DFT results

| Crystal | Symmetry | Case | Theory | Remark | Result | observed |
|---|---|---|---|---|---|---|
| MgBaTe₂ | R3̄m, No. 166 | - | PBEsol | without LO-TO splitting | highest Γ-point phonon frequency 203 cm^-1 | - |
| InHgZnY₃ | I4/mmm, No. 139 | - | PET-OMat-S (machine-learned potential) | - | B_0 59 GPa | - |
| CuGeNS | P63mc | - | BEEF-vdW | - | mean atomic volume 22 Å3/atom | - |
| AlAuTa₂ | P4/mmm, No. 123 | - | rSCAN | - | mean atomic volume 17 Å3/atom | - |
| IrSr₂ | Fm3̄m, No. 225 | - | rev-vdW-DF2 | - | mean Fermi speed 3.587 10⁵ m/s | - |
| Sr2YNbO6 | C2/m | on the lattice of Sr2ScNbO6 | SCAN0 | - | calculated minimum direct energy gap 6.246 eV | unstrained Sr2YNbO6 (P21/c): band gap 3.9 eV (powder, diffuse reflectance) |
| Cd₃S₂Se | P31m, No. 157 | - | r²SCAN | - | lattice parameter a 7.311 Å; length of lattice vector c 6.872 Å; volumetric mass density 5.015 g cm⁻³; average distance from each atom to its closest neighbor 2.560 Å | - |
| Au₂Nb₂Ta₃Hf | I4mm, No. 107 | - | RPA@r2SCAN | - | energy relative to the composition-weighted average of Ta₂NbAu and Hf₂NbAu in their P4/mmm forms -1.838 meV/atom | - |
| InCuY | P6̄2m, No. 189 | - | PBEsol | - | mean atomic volume 20 Å3/atom | - |
| AlZn₂Rh₄Ti | P4/mmm, No. 123 | - | r²SCAN | - | mean atomic volume 14 Å3/atom | - |
| WNbS₄ | P2/m, No. 10 | - | r2SCAN+D3(BJ) | - | mean atomic volume 19 Å3/atom | - |
| BeAg2GeTe3Se | P1 | +3% biaxial strain in the (001) plane, other dimensions held | HSE06 | - | calculated minimum direct energy gap 1.222 eV; energy difference ΔE with respect to the unstrained lattice 14.96 meV/atom; average in-plane stress (tensile positive) 2.736 GPa | - |